niobium germanide Nb7Ge3 [P6_3/mmc] / r2SCAN / density 8.18 g/cm³ / energy above competing phases 249 meV/atom / cohesive energy 5.88 eV/atom / states at Fermi level 0.95 per eV per atom
NiNb2N4 [P4122] / r2SCAN / net moment 0.00 μB per atom
Sr2CoPdAs2 [P-6m2] / PBEsol / bulk modulus 71 GPa
Mn2NiSb [Pmn21] / r2SCAN / volume 15.0 Å³ per atom
Heusler Fe2VSi / r2SCAN / bulk modulus 208 GPa
intermetallic Fe3Pt [Fm-3m] / r2SCAN / density 11.59 g/cm³ / cohesive energy 5.10 eV/atom / states at Fermi level 0.577 per eV per atom
lead manganese zirconium oxide PbMnZrO5 [P3] / r²SCAN+U+rVV10 / density 7.09 g/cm³ / energy above competing phases 57 meV/atom
intermetallic Co2Ga3 [I4/mmm] / LDA (remark: the magnetic order is undecided) / net moment 0.23 μB per atom
LiSi3BO8 [P-4] / r2SCAN / energy of formation -2.81 eV per atom
NbSbSe4 [P2/c] / r²SCAN+rVV10 / net moment 0.00 μB per atom
Sn2(PO4)F [P2_1/c] / r²SCAN+rVV10 / volume 15.1 Å³ per atom
Cr3GeC [Cmcm] / r2SCAN / shear modulus 95 GPa / Young's modulus 232 GPa
LiHfPtAl [F-43m], (111) surface / r2SCAN (remark: may be polar) / surface energy 1.75 J/m²
BaSn2As2 [R-3m], (0001) surface / r²SCAN+rVV10 / ionization potential 4.11 eV
silver tin arsenide AgSn2As3 [Cc] / r²SCAN+rVV10 / net moment 0.00 μB per atom
RuWO6 [P-1] / r²SCAN+rVV10 / density 6.87 g/cm³ / energy above competing phases 157 meV/atom / cohesive energy 5.51 eV/atom / states at Fermi level 0.18 per eV per atom
Ca2AuRuO6 [Imma] / LAK / volume 13.4 Å³ per atom
LiMnAs [P4/nmm], (101) surface / r²SCAN+rVV10 / surface energy 0.73 J/m²
calcium platinum mercury arsenide Ca2PtHgAs2 [Pmmn] / r²SCAN+rVV10 / energy of formation -0.95 eV per atom
intermetallic Na2In3Bi3 [P3m1] / PBEsol / net moment 0.00 μB per atom
yttrium cobalt hafnium nitride YCoHfN3 [Pmmn] / r2SCAN / net moment 0.00 μB per atom
KAg2F6 [P4/m] / r2SCAN / density 4.04 g/cm³ / cohesive energy 3.02 eV/atom
Co2P [Pnma] / PBEsol / volume 10.2 Å³ per atom [measured: volume 10.92 Å³/atom (diffraction)]
silver zinc tin sulfide Ag2ZnSnS3 [P2_1] / r²SCAN+rVV10 / energy of formation -0.47 eV per atom
strontium tin niobium nitride SrSnNbN3 [Pcca] / r2SCAN / volume 16.4 Å³ per atom
gallium chromium oxide GaCrO3 [C2/m] / r²SCAN+U / volume 10.6 Å³ per atom
molybdenum manganese carbide Mo3Mn2C [P4_132] / r2SCAN / net moment 0.00 μB per atom
Li2Mn2GeO5 [Cm] / r2SCAN / density 3.96 g/cm³ / energy above competing phases 39 meV/atom / cohesive energy 4.79 eV/atom
AlB2-type TaB2 (10-11) surface [P6/mmm] / r2SCAN / surface energy 1.51 J/m²
intermetallic Co2Pd5Pt2Sn [Cmmm] / r2SCAN / shear modulus 61 GPa / Young's modulus 165 GPa
molybdenum cobalt phosphide MoCoP2 [P6_3/mmc] / the RPA on the bulk modulus (on r²SCAN's orbitals) / bulk modulus by the RPA 207 GPa
vanadium gallium antimonide V5GaSb2 [I4/mcm] / r2SCAN / volume 16.3 Å³ per atom